First-principles data

* lanthanum scandate (space group Pmm2), lattice parameters set to GdScO3 values: DFT-PBE mean nearest-neighbour distance 2.152 Å, mean bond length between the La site and its 6 nearest neighbours 2.387 Å
* SnS2 (space group I-42d): SevenNet-l3i5 (machine-learned potential) (remark: doubtful: it relaxed to a cell whose proportions differ from the given one's by over 8%) wavenumber of the lowest-lying optical phonon at the Brillouin zone centre (negative if imaginary) 70.79 cm-1
* CoGe2Si2W (space group P4/mmm), lattice parameters set to WMoGe2Si2 values: DFT-PBEsol density of states N(E) averaged over approximately E_F ± 0.2 eV 0.390 states/eV per atom, free-carrier plasma energy averaged over all directions 4.193 eV, in-plane Drude plasma frequency 4.608 eV, Drude ħω_p (c-axis component) 3.203 eV, product of resistivity and electron mean free path, averaged over directions 17.11 10⁻¹⁶ Ω m², in-plane ρ_0 × λ (⊥ c) 15.26 10⁻¹⁶ Ω m²
* N5V2Zr3 (space group Immm): LAK (remark: doubtful: it includes the strain energy of another functional's geometry) formation energy -1.57 eV atom⁻¹
* CdSSeZn (space group P3m1): DFT-PBE cell parameter a 4.120 Å, unit cell dimension c 6.759 Å, density 4.827 g cm⁻³, mean nearest-neighbour distance 2.442 Å
* hexagonal cadmium telluride (space group P63mc): SevenNet-0 (machine-learned potential) mean atomic volume 36.4 Å³ per atom; vs experiment: CdTe (F-43m): volume = 34.01 Å³/atom (diffraction)
* ordered Hf0.25Zr0.75O2 (space group Pmm2), under biaxial strain of +3% in the (001) plane, other dimensions fixed: DFT-PBE mean nearest-neighbour distance 2.100 Å, shortest Zr–X distance (X in the first shell) 2.098 Å, largest Zr–ligand distance in the first coordination shell 2.110 Å
* AlGaIn2N4 (space group P21), shear strain of +4.5% between the [100] and [010] directions: DFT-PBEsol wavenumber of the lowest-lying optical phonon at the Brillouin zone centre (negative if imaginary) 97.41 cm-1
* PtCoB2 (space group P21/m): PW91 (remark: doubtful: it includes the strain energy of another functional's geometry) formation energy -0.08 eV atom⁻¹
* AlPNAs (space group P-6m2): PBE+D3(BJ) density of states N(E) averaged over approximately E_F ± 0.2 eV 0.647 states/eV per atom, average band velocity magnitude at E_F 3.959 10⁵ m/s
* ordered W0.75Mo0.25S2 (space group P-6m2): PBE+D3(BJ) cell parameter a 3.153 Å, unit cell dimension c 24.26 Å, density 7.188 g cm⁻³, mean nearest-neighbour distance 2.405 Å, shortest W–X distance (X in the first shell) 2.407 Å, largest W–ligand distance in the first coordination shell 2.407 Å
* 1T-platinum disulfide, -1.2% (0001) biaxial strain: GFN1-xTB (tight binding) (remark: without LO-TO splitting) highest phonon wavenumber at q = 0 (without LO–TO splitting) 243 cm-1; vs experiment: PtS2 (P-3m1): highest zone-centre phonon = 343 cm⁻¹ (film, Raman)
* B2 CuZn: DFT-PBEsol (remark: without LO-TO splitting) highest phonon wavenumber at q = 0 (without LO–TO splitting) 210 cm-1
* HfZr2N3 (space group Immm): SevenNet-0 (machine-learned potential) mean atomic volume 12.1 Å³ per atom
* As2O2VY2 (space group P-6m2), under 2.5 GPa pressure: optB88-vdW calculated energy band gap 0.00 eV
* sodium lanthanum titanate (space group P4/mmm), shear strain of +5.4% between the [100] and [001] directions: DFT-r2SCAN calculated direct band gap 2.536 eV
* AgAuCuIn (space group P3m1): DFT (LDA) density of states N(E) averaged over approximately E_F ± 0.2 eV 0.235 states/eV per atom
* HfTaC2 (space group P2/m): DFT (LDA) density of states N(E) averaged over approximately E_F ± 0.4 eV 0.261 states/eV per atom
* CoCuLi4O4 (space group P2/m), +1% (001) biaxial strain: DFT-PBE largest single-site spin moment (m_max) 0.992 μ_B, strain energy E_s 1.140 meV atom⁻¹, average in-plane stress (σ_xx + σ_yy)/2 (tensile > 0) 2.221 GPa
* rhombohedral BaTiO3 (space group R3m), -4.5% uniaxial strain along [0001], other dimensions held: PBE0 calculated energy band gap 4.02 eV; vs experiment: BaTiO3 (perovskite): band gap = 3.2 eV (approximate, undoped)
* O6Sn5 (space group P21/c), ε_[001] = +2%, uniaxial: PBE+D3(BJ) largest Sn–ligand distance in the first coordination shell 2.156 Å, mean strain normal to the load axis -0.749 %
* NbSe4W, sheet: DFT-r2SCAN mean nearest-neighbour distance 2.566 Å, geometric thickness (center to center of the outermost atoms) 3.700 Å, cell parameter a 3.341 Å, unit-cell edge length b 6.123 Å, mean bond length between the Nb site and its 8 nearest neighbours 2.701 Å
* As2Na3Sc (space group Cmmm), under 4 GPa pressure: DFT-r2SCAN mean atomic volume 26.5 Å³ per atom
* O8PbRu3 (space group C2/m), ε_[001] = -2%, uniaxial: MACE-MPA-0 (machine-learned potential) strain energy E_s 1.344 meV atom⁻¹, uniaxial normal stress (compression negative) -1.764 GPa